Computed values

Li$_{3}$Ga$_{3}$As$_{4}$O$_{12}$ (space group I$\bar{4}$3d, no. 220) by r2SCAN, harmonic -> lowest optical phonon at Γ (negative if imaginary) by r2SCAN 50 cm⁻¹, highest phonon at Γ without the LO shift by r2SCAN 772 cm⁻¹, lowest phonon among the waves that double the cell (negative if imaginary) by r2SCAN 35 cm⁻¹, most imaginary phonon (negative, or 0 if there is none) by r2SCAN 0 cm⁻¹, top of the phonon spectrum by r2SCAN 773 cm⁻¹, mean phonon frequency by r2SCAN 361 cm⁻¹
K$_{4}$Ta$_{2}$Se$_{9}$ (space group P$\bar{1}$, no. 2) by r2SCAN, harmonic -> lowest optical phonon at Γ (negative if imaginary) by r2SCAN 21 cm⁻¹, highest phonon at Γ without the LO shift by r2SCAN 274 cm⁻¹, lowest phonon among the waves that double the cell (negative if imaginary) by r2SCAN 13 cm⁻¹, most imaginary phonon (negative, or 0 if there is none) by r2SCAN 0 cm⁻¹, top of the phonon spectrum by r2SCAN 284 cm⁻¹, mean phonon frequency by r2SCAN 123 cm⁻¹
Sr3LaAlNb4SiO14 (space group P21) by r2SCAN, harmonic -> lowest optical phonon at Γ (negative if imaginary) by r2SCAN 30 cm⁻¹, highest phonon at Γ without the LO shift by r2SCAN 1021 cm⁻¹, lowest phonon among the waves that double the cell (negative if imaginary) by r2SCAN 19 cm⁻¹, most imaginary phonon (negative, or 0 if there is none) by r2SCAN 0 cm⁻¹, top of the phonon spectrum by r2SCAN 1042 cm⁻¹, mean phonon frequency by r2SCAN 380 cm⁻¹
GaAsO$_{4}$ (space group Pna2$_{1}$, no. 33) by r2SCAN, harmonic -> lowest optical phonon at Γ (negative if imaginary) by r2SCAN 52 cm⁻¹, highest phonon at Γ without the LO shift by r2SCAN 956 cm⁻¹, lowest phonon among the waves that double the cell (negative if imaginary) by r2SCAN 27 cm⁻¹, most imaginary phonon (negative, or 0 if there is none) by r2SCAN 0 cm⁻¹, top of the phonon spectrum by r2SCAN 962 cm⁻¹, mean phonon frequency by r2SCAN 418 cm⁻¹
Li$_{2}$MgHf$_{2}$N$_{4}$ (space group R$\bar{3}$m, no. 166) by r2SCAN, harmonic -> lowest optical phonon at Γ (negative if imaginary) by r2SCAN 64 cm⁻¹, highest phonon at Γ without the LO shift by r2SCAN 699 cm⁻¹, lowest phonon among the waves that double the cell (negative if imaginary) by r2SCAN 48 cm⁻¹, most imaginary phonon (negative, or 0 if there is none) by r2SCAN 0 cm⁻¹, top of the phonon spectrum by r2SCAN 714 cm⁻¹, mean phonon frequency by r2SCAN 395 cm⁻¹
KTh$_{2}$(AsO$_{4}$)$_{3}$ (space group C2/c, no. 15), element: K by r2SCAN, harmonic -> lowest optical phonon at Γ (negative if imaginary) by r2SCAN -27 cm⁻¹, highest phonon at Γ without the LO shift by r2SCAN 917 cm⁻¹, lowest phonon among the waves that double the cell (negative if imaginary) by r2SCAN -28 cm⁻¹, most imaginary phonon (negative, or 0 if there is none) by r2SCAN -28 cm⁻¹, top of the phonon spectrum by r2SCAN 942 cm⁻¹
V$_{2}$SiO$_{4}$ (space group Imma, no. 74) by harmonic phonons (r2SCAN, with PBEsol+U's Born charges) -> lowest optical phonon at Γ (negative if imaginary) by r2SCAN 145 cm⁻¹, highest phonon at Γ without the LO shift by r2SCAN 917 cm⁻¹, lowest phonon among the waves that double the cell (negative if imaginary) by r2SCAN 93 cm⁻¹, most imaginary phonon (negative, or 0 if there is none) by r2SCAN 0 cm⁻¹, top of the phonon spectrum by r2SCAN 986 cm⁻¹, mean phonon frequency by r2SCAN 444 cm⁻¹
Sr2MnTiO6 (space group P4/mmm) by harmonic phonons (r2SCAN, with PBEsol+U's Born charges) -> lowest optical phonon at Γ (negative if imaginary) by r2SCAN 111 cm⁻¹, highest phonon at Γ without the LO shift by r2SCAN 788 cm⁻¹, lowest phonon among the waves that double the cell (negative if imaginary) by r2SCAN 59 cm⁻¹, most imaginary phonon (negative, or 0 if there is none) by r2SCAN 0 cm⁻¹, top of the phonon spectrum by r2SCAN 837 cm⁻¹, mean phonon frequency by r2SCAN 332 cm⁻¹
fluorite-type SnO$_{2}$ by r2SCAN, harmonic -> lowest optical phonon at Γ (negative if imaginary) by r2SCAN 316 cm⁻¹, highest phonon at Γ without the LO shift by r2SCAN 544 cm⁻¹, lowest phonon among the waves that double the cell (negative if imaginary) by r2SCAN -302 cm⁻¹, most imaginary phonon (negative, or 0 if there is none) by r2SCAN -302 cm⁻¹, top of the phonon spectrum by r2SCAN 664 cm⁻¹ [expt.: SnO2 (rutile, P42/mnm): highest zone-centre phonon 779.2 cm⁻¹ (powder, Raman)]
Ru$_{2}$Nb$_{3}$O$_{10}$ (space group P4$_{2}$/mnm, no. 136) by r2SCAN, harmonic -> lowest optical phonon at Γ (negative if imaginary) by r2SCAN 61 cm⁻¹, highest phonon at Γ without the LO shift by r2SCAN 819 cm⁻¹, lowest phonon among the waves that double the cell (negative if imaginary) by r2SCAN -78 cm⁻¹, most imaginary phonon (negative, or 0 if there is none) by r2SCAN -78 cm⁻¹, top of the phonon spectrum by r2SCAN 819 cm⁻¹
LiIO$_{3}$ (space group Pnma, no. 62) by r2SCAN, harmonic -> lowest optical phonon at Γ (negative if imaginary) by r2SCAN 85 cm⁻¹, highest phonon at Γ without the LO shift by r2SCAN 781 cm⁻¹, lowest phonon among the waves that double the cell (negative if imaginary) by r2SCAN 53 cm⁻¹, most imaginary phonon (negative, or 0 if there is none) by r2SCAN 0 cm⁻¹, top of the phonon spectrum by r2SCAN 819 cm⁻¹, mean phonon frequency by r2SCAN 340 cm⁻¹ [expt.: LiIO3 (P63): highest zone-centre phonon 848 cm⁻¹ (single crystal, E1 polar mode, Raman)]
Tl4P2O7 (space group P-3m1) by r2SCAN, harmonic -> lowest optical phonon at Γ (negative if imaginary) by r2SCAN 23 cm⁻¹, highest phonon at Γ without the LO shift by r2SCAN 1060 cm⁻¹, lowest phonon among the waves that double the cell (negative if imaginary) by r2SCAN -12 cm⁻¹, most imaginary phonon (negative, or 0 if there is none) by r2SCAN -12 cm⁻¹, top of the phonon spectrum by r2SCAN 1136 cm⁻¹
LaCo$_{2}$Al$_{9}$ (space group P6/mmm, no. 191) by r2SCAN, harmonic -> lowest optical phonon at Γ (negative if imaginary) by r2SCAN 38 cm⁻¹, highest phonon at Γ without the LO shift by r2SCAN 489 cm⁻¹, lowest phonon among the waves that double the cell (negative if imaginary) by r2SCAN 35 cm⁻¹, most imaginary phonon (negative, or 0 if there is none) by r2SCAN 0 cm⁻¹, top of the phonon spectrum by r2SCAN 490 cm⁻¹, mean phonon frequency by r2SCAN 246 cm⁻¹
CoAlO$_{3}$ (space group R3c, no. 161) by r2SCAN, harmonic -> lowest optical phonon at Γ (negative if imaginary) by r2SCAN 299 cm⁻¹, highest phonon at Γ without the LO shift by r2SCAN 733 cm⁻¹, lowest phonon among the waves that double the cell (negative if imaginary) by r2SCAN 196 cm⁻¹, most imaginary phonon (negative, or 0 if there is none) by r2SCAN 0 cm⁻¹, top of the phonon spectrum by r2SCAN 752 cm⁻¹, mean phonon frequency by r2SCAN 489 cm⁻¹
CaRu$_{2}$Ge$_{2}$ (space group I4/mmm, no. 139) by r2SCAN, harmonic -> lowest optical phonon at Γ (negative if imaginary) by r2SCAN 130 cm⁻¹, highest phonon at Γ without the LO shift by r2SCAN 284 cm⁻¹, lowest phonon among the waves that double the cell (negative if imaginary) by r2SCAN 66 cm⁻¹, most imaginary phonon (negative, or 0 if there is none) by r2SCAN 0 cm⁻¹, top of the phonon spectrum by r2SCAN 285 cm⁻¹, mean phonon frequency by r2SCAN 184 cm⁻¹
LiAg$_{5}$Br$_{6}$ (space group P3m1, no. 156) by r2SCAN+D4, harmonic -> lowest optical phonon at Γ (negative if imaginary) by r2SCAN 6 cm⁻¹, highest phonon at Γ without the LO shift by r2SCAN 255 cm⁻¹, lowest phonon among the waves that double the cell (negative if imaginary) by r2SCAN -14 cm⁻¹, most imaginary phonon (negative, or 0 if there is none) by r2SCAN -14 cm⁻¹, top of the phonon spectrum by r2SCAN 310 cm⁻¹